Calculated properties

| compound | space group | lab value | functional | theoretical direct gap Eg,dir [eV] |
|---|---|---|---|---|
| Mg2SnZnO4 | P2/m, #10 | - | M06-SX | 2.458 |
| Ba2ZrSnO6 | P4/mmm | BaZr0.5Sn0.5O3 (alloy, Pm-3m): band gap = 4.2 eV (UV-vis diffuse reflectance at room temperature) | PBE0@PBE | 5.075 |